Simulation summary

[PBEsol+D3(BJ)] wurtzite ZnSe [P63mc], (10-10) surface, 7.0 Å film (remark: doubtful: it includes the strain energy of another functional's geometry): specific surface energy = 0.7 J/m2; vs measured: ZnSe (F-43m): surface energy = 0.6 J/m² ((110) face, fracture energy, fracture experiments)
[HSE03] HfTiO4 [I-4m2], (100) surface, 3.9 Å film: calculated band gap = 5.0 eV; vs measured: HfTiO4 (orthorhombic, Pbcn): optical gap = 3.42 eV (film, annealed, indirect allowed transition, XPS Hf:Ti 0.38:0.62, optical absorption)
[MACE-MPA-0 (machine-learned potential)] Mg6S3SeTe2 [Pmm2, No. 25], neutral Mg vacancy (VMg) (site 2 of 6), 24-atom cell, μi = μi(pure element): ΔEf = 4.4 eV
[DFT (LDA)] 2H-WTe2, atomically thin sheet, thickness of 3 layers: calculated band gap = 1.0 eV; vs measured: WTe2 (1T' monolayer, Pmn21): band gap = 0.06 eV (monolayer, film, ARPES)
[DFT (r2SCAN)] GeSnO4 [Cmmm, No. 65]: a = 6.437 Å, b lattice parameter = 6.551 Å, length of lattice vector c = 3.050 Å
[DFT (PBEsol)] C16 Zr2Ni [I4/mcm, No. 140], substitutional Fe on the Ni site (FeNi), site fraction 1/8: DOS within ~0.4 eV of EF = 1.209 states/eV per atom
[optB88-vdW] Pd3Ni5 [Pm], Co substituting for Pd (next to 4 Ni and 8 Pd), 16.7% Co: DOS within ~0.4 eV of EF = 1.571 states/eV per atom, spin polarisation near the Fermi level = -68.10 %, M_tot per cell = 9.906 Bohr magnetons, largest atomic spin magnetic moment = 1.875 Bohr magnetons
[revPBE] Cu2As [P4/nmm, No. 129], substitutional P on the As site (PAs), 12.5% P doping: DOS within ~0.4 eV of EF = 0.295 states/eV per atom
[DFT (PBE)] GaAlNP [Pmm2, No. 25], neutral Al vacancy (VAl), supercell of 32 atoms (remark: doubtful): DOS within ~0.4 eV of EF = 0.151 states/eV per atom
[HSE06@PBE] InBr3 [C2/m, No. 12], atomically thin sheet, thickness of 2 layers: calculated band gap = 3.9 eV
[DFT (r2SCAN)] (010)-oriented HfWO4 surface [Pmmm, No. 47], slab thickness = 17.1 Å: DOS within ~0.2 eV of EF = 0.607 states/eV per atom
[PBE+U] (110)-oriented chalcopyrite CuInS2 surface [I-42d, No. 122], slab thickness = 7.9 Å (remark: doubtful: it includes the strain energy of another functional's geometry): specific surface energy = 0.4 J/m2